Calculated properties

Compound  Space group  Case  Method  Atomic volume [Å³ per atom]  experiment
aluminium nitride  -  -1.5% uniaxial strain along [11-20]  DFT (PBE)  10.6  unstrained AlN (P63mc): volume = 10.43 Å³/atom (diffraction)
CdZn₅O₆ (cadmium zinc oxide)  P31m  -  DFT (PBE)  13.1  -
Cd3ZnS4  P-43m  -  DFT (PBEsol)  23.3  -
HfNb₄N₅ (hafnium niobium nitride)  I4/m  -  DFT (PBE)  11.0  -